Calculated properties

crystal & symmetry & theory & volume [Å³ per atom] & observed \\
\hline
PtZr & Pm-3m & LAK & 19.3 & volume = 18.13 Å³/atom (diffraction) \\